Calculated properties

| formula | symmetry | case | method | calculated smallest direct gap [eV] | experimental value |
|---|---|---|---|---|---|
| In$_2$SeS | P$\bar{6}$m2 | - | LDA | 0.202 | - |
| BaPCl | Cc | - | HSE06@PBE | 1.710 | - |
| Ba$_2$ZrTiO$_6$ | P4/mmm | - | PBEsol | 2.368 | - |
| HfSn$_3$O$_8$ | Pmmm | +3% isotropic strain within the (010) plane | PBEsol | 1.082 | - |
| Ba2Sn | Pnma | - | HSE06 | 0.356 | - |
| cubic CaF$_2$ | - | ε_[001] = +1%, uniaxial | PBE0@PBE | 10.21 | unstrained CaF2 (Fm-3m): smallest direct gap = 12.1 eV (far-UV reflectance) |
| SnGe$_3$SSe$_3$ | Pm | - | GLLB-SC | 1.401 | - |
| Li$_2$NbBiO$_6$ | R3 | - | PBE0@PBE | 3.581 | - |
| Ge$_3$Si$_3$N$_8$ | Cc | +1.2% isotropic strain within the (001) plane | PBE | 3.050 | - |
| Sc$_6$InN$_7$ | R$\bar{3}$m | - | PBE | 1.188 | - |
| vanadium rhenium sulfide (VReS4) | - | nanosheet, uniaxial strain of +4.5% parallel to the shortest primitive vector | HSE06 | 1.630 | - |
| B1 BaSe | - | at 0.5 GPa | GW (G₀W₀@PBE) | 3.181 | BaSe (NaCl structure, Fm-3m) at ambient pressure: smallest direct gap = 3.66 eV (2 K, at X) |
| Ca$_3$Zn$_6$As$_3$BiP$_2$ | P31m | ε_[11$\bar{2}$0] = +1.6%, uniaxial | HSEsol | 0.907 | - |
| HfSnS$_2$Se$_2$ | P3m1 | -1.2% isotropic strain within the (0001) plane | GW (G₀W₀@LDA) | 1.702 | - |
| HfPtS$_4$ | P2/m | -2.4% isotropic strain within the (100) plane | rev-vdW-DF2 | 0.806 | - |
| Al$_2$PAs | P$\bar{4}$m2 | - | HSE06 | 2.247 | - |
| YGaO3 | P63/mmc | - | PBE0@PBE | 5.083 | - |
| TiO$_2$(B) | C2/m | -1% isotropic strain within the (001) plane | PBEsol | 3.036 | unstrained TiO2 (anatase, I41/amd): smallest direct gap = 3.5 eV |
| rocksalt LiCl | - | - | r2SCAN+SOC | 7.260 | band gap = 9.4 eV |
| In$_3$GaP$_4$ | Cm | -0.75% isotropic strain within the (001) plane | PBE | 0.509 | In0.75Ga0.25P (P63mc): band gap = 1.6 eV (nanostructure, 10 K, photoluminescence assigned to band-to-band emission) |
| Y$_2$InGa$_3$N$_6$ | P31m | -1% isotropic strain within the (0001) plane | PBEsol | 1.362 | - |
| Al4MgZnO8 | F-43m | -1% biaxial strain in the (111) plane | HSE06@PBE | 6.232 | - |
| Cd$_3$Zn$_3$S$_5$Te | P3m1 | - | HSE06@PBE | 1.013 | - |
| B$_6$N$_5$P | R3 | -3.6% isotropic strain within the (0001) plane | HSE06@PBE | 4.568 | - |
| WMoSe$_4$ | P$\bar{6}$m2 | - | r2SCANh | 1.938 | WMoSe4 (alloy, P63/mmc): smallest direct gap = 1.6 eV (80 K, reflectance) |
| Sr$_2$PbZrO$_6$ | P4/mmm | - | mBJ | 2.417 | - |
| InAl$_2$GaO$_6$ | R3 | +3% isotropic strain within the (0001) plane | BLYP+D3(BJ) | 2.640 | - |
| 1T-HfSe$_2$ | - | +3% (0001) biaxial strain, out-of-plane dimension fixed | GW (G₀W₀@PBEsol) | 2.039 | unstrained HfSe2 (1T, P-3m1): smallest direct gap = 2.02 eV (reflectivity) |
| SnO2 | P6422 | - | PBE | 2.095 | SnO2 (P42/mnm): band gap = 3.5 eV (approximate) |
| HfS$_2$ | - | nanosheet | HSEsol | 2.930 | - |
| La$_2$ZnTi$_3$O$_{10}$ | I$\bar{4}$m2 | +0.5% isotropic strain within the (001) plane | LAK | 2.933 | - |
| FeO$_4$ | C2/c | - | rev-vdW-DF2 | 0.761 | - |